{"compound": "In5SbAs4", "space_group": "No. 8", "method": "GFN1-xTB (tight binding)", "volume [Å³ per atom]": 29.3}
{"compound": "Fe6PtNi5", "space_group": "P4/mmm", "method": "GGA-PBE", "volume [Å³ per atom]": 11.8}
{"compound": "B6O", "space_group": "R-3m", "system": "+0.8% uniaxial strain along [1-100]", "observed": "unstrained B6O (R-3m): volume = 7.34 Å³/atom (diffraction)", "method": "r2SCAN+rVV10", "volume [Å³ per atom]": 7.3}
{"compound": "ZrMoN2", "space_group": "P4/mmm", "method": "GGA-PBEsol", "volume [Å³ per atom]": 10.8}